Simulation summary

crystal; space group; case; theory; remark; result; lab value
Ti2SeS; Imm2; +1.5% biaxial strain in the (100) plane; r2SCAN+SOC; doubtful; density of states within about 0.2 eV of the Fermi energy 0.168 states/eV per atom; -
Zn2InGaO5; P63/mmc; +3% biaxial strain in the (0001) plane; PBEsol; -; "lattice parameter along the a axis 3.405 Å; c lattice constant 21.79 Å; mass per unit volume 6.000 g/cm^3; mean distance to the closest neighbouring atom 1.979 Å; shortest Zn nearest-neighbour distance 1.956 Å; longest center-to-vertex distance in the Zn coordination polyhedron 2.035 Å"; unstrained Zn2InGaO5 (P63/mmc): a = 3.291, c = 22.485 Å (single crystal, single-crystal XRD)
MgSO4 (anhydrous magnesium sulfate); #63; -1.5% biaxial strain in the (001) plane; PBEsol; -; calculated Eg 5.75 eV; -
caesium silver indium chloride double perovskite; -; +2% uniaxial strain along [111]; mBJ; doubtful; directional harmonic mean hole mass ⟨1/mh*⟩⁻¹ 0.952 m_0; -
Hf4S7Se; #6; -; PBE+D3(BJ); -; directional harmonic mean hole mass ⟨1/mh*⟩⁻¹ 0.324 m_0; -
Zn8S4Se3Te; P3m1; -; Stillinger-Weber (force field); -; lowest optical phonon frequency at Γ (imaginary shown as negative) 30.16 cm⁻¹; -
InGaPAs; R3m; +1.5% uniaxial strain along [0001], other dimensions held; PET-OMat-S (machine-learned potential); without LO-TO splitting; highest phonon wavenumber at q = 0 (without LO–TO splitting) 296 cm⁻¹; -
Cs2TeSe2; #36; +1.6% uniaxial strain along [010]; GLLB-SC; -; calculated Eg 1.81 eV; -
Ba2TiSnO6; #123; +2.4% biaxial strain in the (001) plane; r²SCAN; -; V/N 13.9 Å^3/atom; -
Ba4PbTi5O15; #123; -1% uniaxial strain along [110]; PBE; -; electron effective mass 0.65 m_0; -
CoCu3; #65; +2% uniaxial strain along [100]; PBEsol; -; "longest center-to-vertex distance in the Cu coordination polyhedron 2.577 Å; avg. transverse strain εT -0.635 %"; -
TiAgAl2; #123; at 6 GPa; SevenNet-0 (machine-learned potential); without LO-TO splitting; highest phonon wavenumber at q = 0 (without LO–TO splitting) 315 cm⁻¹; -
PbSe2O5; P21/c; -1% uniaxial strain along [010]; r²SCAN; -; "lattice parameter along the a axis 4.582 Å; unit-cell edge length b 9.437 Å; c lattice constant 12.55 Å; mass per unit volume 5.828 g/cm^3; mean distance to the closest neighbouring atom 1.800 Å; shortest Se nearest-neighbour distance 1.670 Å"; "PbSe2O5 (P21/c): a = 4.515 Å (295 K, diffraction structure determination, on the paper's own axes); unstrained PbSe2O5 (monoclinic): density 5.93 g/cm³ (X-ray diffraction)"
HfTiN2; #123; -; PET-OMat-S (machine-learned potential); -; V/N 10.8 Å^3/atom; -
CoNiAl2; P4/mmm; +1.2% biaxial strain in the (100) plane; LDA; without LO-TO splitting; highest phonon wavenumber at q = 0 (without LO–TO splitting) 387 cm⁻¹; -
Ga2NP; #187; -; rSCAN; doubtful; density of states within about 0.2 eV of the Fermi energy 0.039 states/eV per atom; -